hexagonal close-packed La, -0.8% biaxial strain in the (0001) plane by r2SCAN meta-GGA -> volume 37.6 Å^3/atom; vs measured: unstrained La (Fm-3m): volume = 37.30 Å³/atom (diffraction)